Calculated properties

Task: estimate the PET-OMat-S (machine-learned potential) result for AgInSn in P3m1.
Answer: bulk modulus B_0 44 GPa

Q: What does PET-MAD-S 1.6 (machine-learned potential) give for In4AlN2As3 in C2, monoclinic?
A: The bulk modulus B_0 is 84 GPa.

Q: What does SevenNet-l3i5 (machine-learned potential) give for Mg3Sn2O5 in I4/mmm, tetragonal (remark: doubtful: it relaxed to a cell whose proportions differ from the given one's by over 8%)?
A: The bulk modulus B_0 is 33 GPa.

Task: estimate the PET-OMat-S+D3(BJ) (machine-learned potential) result for In3PAs2 in P63mc.
Answer: bulk modulus B_0 55 GPa

Task: estimate the PBE result for CsCl-type MgY.
Answer: bulk modulus B_0 42 GPa
Experimentally, it has a bulk modulus of 42 GPa (Voigt average from measured stiffnesses).

Q: What does r²SCAN give for B2 TiZn (atoms initially in the CsCl-type arrangement)?
A: The bulk modulus B_0 is 126 GPa.

Task: estimate the PET-OMat-S (machine-learned potential) result for Pd4GeSi3 in Pm.
Answer: bulk modulus B_0 137 GPa

Task: estimate the PET-OMat-S (machine-learned potential) result for Hf2Ti2VSi3 in Pm, monoclinic.
Answer: bulk modulus B_0 139 GPa

Task: estimate the PBEsol result for CsCl-type nickel monoaluminide.
Answer: bulk modulus B_0 174 GPa
Experiment gives it a bulk modulus of 158 GPa.

Task: estimate the MACE-MPA-0 (machine-learned potential) result for PdNi3SiGe3 in Pm, monoclinic.
Answer: bulk modulus B_0 131 GPa

Q: What does PBEsol give for ScInAl2N4 in P-42m, tetragonal?
A: The bulk modulus B_0 is 168 GPa.

Task: estimate the MACE-MPA-0 (machine-learned potential) result for Cs2SnCdBr3Cl3 in Pmmm.
Answer: bulk modulus B_0 22 GPa

Task: estimate the PBEsol result for cubic germanium monotelluride.
Answer: bulk modulus B_0 56 GPa
Experiment gives GeTe (R3m) a bulk modulus of 36.7 GPa (resonant ultrasound spectroscopy at room temperature).

Q: What does PET-OMat-S (machine-learned potential) give for CuNiSe2 in P3m1, trigonal?
A: The bulk modulus B_0 is 77 GPa.

Task: estimate the MEAM (force field) result for CrFe4 in C2/m, monoclinic.
Answer: bulk modulus B_0 179 GPa

Task: estimate the SevenNet-l3i5 (machine-learned potential) result for Ga4P2AsSb in Pmm2, orthorhombic.
Answer: bulk modulus B_0 61 GPa

Task: estimate the PET-OMat-S (machine-learned potential) result for Co4FePt3 in I4/mmm, tetragonal.
Answer: bulk modulus B_0 152 GPa

Q: What does PBEsol give for As3Sb in Pm, monoclinic?
A: The bulk modulus B_0 is 52 GPa.

Q: What does rVV10 give for cobalt dichloride in P-3m1, trigonal?
A: The bulk modulus B_0 is 29 GPa.
As measured, CoCl2 (R-3m) has a bulk modulus of 22.9 GPa.

Task: estimate the LDA result for K3IBr2 in P-3m1, trigonal.
Answer: bulk modulus B_0 18 GPa

Q: What does PET-MAD-S 1.6 (machine-learned potential) give for Zn2Pb2As3P in R3m?
A: The bulk modulus B_0 is 54 GPa.

Task: estimate the AM05 result for LiGa in Fd-3m, cubic.
Answer: bulk modulus B_0 49 GPa

Q: What does r²SCAN give for bismuth in Im-3m, cubic?
A: The bulk modulus B_0 is 55 GPa.
As measured, Bi (R-3m) has a bulk modulus of 31.3 GPa (cast).

Task: estimate the PET-OMat-S+D3(BJ) (machine-learned potential) result for MgPbN2 in R-3m, rhombohedral.
Answer: bulk modulus B_0 139 GPa